First-principles data

r²SCAN gives triclinic ZnSnGePAs (space group P1) (-2% biaxial strain in the (001) plane) an a-axis lattice constant of 3.871 Å, a b of 4.714 Å, a lattice parameter c of 6.290 Å, a D_calc of 5.651 g/cm^3, a mean nearest-neighbor separation of 2.441 Å and a minimum first-shell coordination distance d_min of Sn of 2.577 Å.
r²SCAN predicts that trigonal SnSeO (space group P3_1) (-1% biaxial strain in the (0001) plane) has a harmonic mean of the directional hole effective masses of 1.358 mₑ, an energy relative to the unstrained structure of 0.757 meV per atom and an avg. in-plane stress (+ = tension) of -0.356 GPa.
When ZnSe (F-43m) is measured, the volume is 22.55 Å³/atom (diffraction). optB88-vdW predicts that hexagonal ZnSe (space group P6_3/mmc) has a mean atomic volume of 20.0 A^3/atom.
r²SCAN gives tetragonal Ni9AlSn2 (space group I4/mmm) (I4/mmm order with 56% unlike pairs) a ΔHf of -0.23 eV/atom.
GGA-PBEsol gives cubic Hf6InBi (space group Pm-3) (on the lattice of Ti6InBi) a density of electronic states g(E) within roughly 0.2 eV on either side of the Fermi level of 1.058 states/eV per atom, a Voigt–Reuss–Hill shear modulus of 71.95 GPa, a Young's modulus E in the Hill approximation of 195.8 GPa, an elastic stiffness constant C11 of 418.0 GPa, an elastic stiffness constant C12 of 141.5 GPa and an elastic stiffness constant C44 of 44.99 GPa.
HSE gives monoclinic GdCoPbSi2 (space group C2) a calculated electronic band gap of 0.00 eV.
WC predicts that Pb5CdS3Te3 (space group P3m1) has a ΔHf of -0.42 eV/atom.
r²SCAN predicts that Hf3ScSb2 (space group P-4m2) has a density of electronic states g(E) within roughly 0.2 eV on either side of the Fermi level of 0.808 states/eV per atom.
PET-OMat-S (machine-learned potential) gives RhNi6Au (space group P4/mmm) (remark: without LO-TO splitting) a highest Γ-point phonon frequency of 257 1/cm.
HSE gives CuRu4Ni3 (space group P2/m) a minimum optical phonon frequency ω_min at the Γ point (imaginary modes negative) of 57.18 1/cm.
EAM (force field) gives Co3Ni7 (space group Amm2) a Voigt–Reuss–Hill shear modulus of 91.38 GPa, a Young's modulus E in the Hill approximation of 236.9 GPa, a Poisson's ratio (Voigt–Reuss–Hill average) of 0.296, an isotropic aggregate VP of 6.133 km s⁻¹, a transverse elastic wave velocity in the polycrystal of 3.298 km s⁻¹ and a Debye temperature from elastic constants of 484.1 K.
PET-MAD-S 1.6 (machine-learned potential) predicts that monoclinic ZrO2 (+3% shear strain between [010] and [100]) has an energy relative to the unstrained structure of 4.049 meV per atom and a shear stress τ of 3.665 GPa.
r²SCAN predicts that tetragonal ZrNiPdSi2 (space group I-4m2) has a ΔHf of -0.80 eV/atom.
SCAN predicts that HgSc4As4Se (space group R3m) has a harmonic mean of the directional hole effective masses of 0.604 mₑ.
When PVO4 (Cmcm) is measured, the ordered moment is 0.8 μB (for V, 2 K, neutron powder diffraction). HSE03 predicts that CrVO4-type PVO4 (space group Cmcm) (spins 90° spiral) has a largest atomic spin magnetic moment of 1.875 Bohr magnetons.
rev-vdW-DF2 predicts that ZrMo2SnSe8 (space group P2/m) has a ΔHf of -0.53 eV/atom.